First-principles data

In experiments on SrO (Fm-3m), the volume is 17.19 Å³/atom (298 K, diffraction). When strontium oxide (space group P6_3/mmc) is calculated with PBEsol+D3(BJ), the volume is 16 Å³/atom.